compound, symmetry, case, theory, remark, result, experiment
MgCd3SeTe3, Pmm2, -, LDA, -, theoretical band-gap energy 0.8 eV, -
ordered ZnS0.5Se0.5, R3m, "+2% (0001) biaxial strain, out-of-plane dimension fixed", HSE, -, theoretical E_g (direct) 2.507 eV, -
BaCu2SiTe3Se, Cm, -, GGA-PBEsol, -, lowest ω_opt(Γ) (< 0 if imaginary) 24.08 cm^-1, -
ordered CsNa0.5Li0.5ZnSe2, C222, -, optB88-vdW, -, atomic volume 28 Å³/atom, -
ordered PbZr0.5Ti0.5O3, Cm, "-4.5% (010) biaxial strain, out-of-plane dimension fixed", HSE06+BSE, -, refractive index at 589 nm including excitonic effects 2.680, "PbZr0.5Ti0.5O3 (alloy, P4mm): refractive index = 2.54 (film, ellipsometry at 633 nm)"
ordered Mg0.5Zn0.5Te, I-42d, (110) in-plane biaxial strain of -0.5%, GGA-PBEsol, -, atomic volume 30 Å³/atom, -
Ca4F4SSe, Cmmm, -, r²SCAN, -, effective mass of electrons 0.66 mₑ, -
GaLiSSe, I212121, (001) in-plane biaxial strain of -1.5%, CHGNet 0.3.0 (machine-learned potential), without LO-TO splitting, maximum zone-center phonon frequency (no LO-TO splitting) 292 cm^-1, -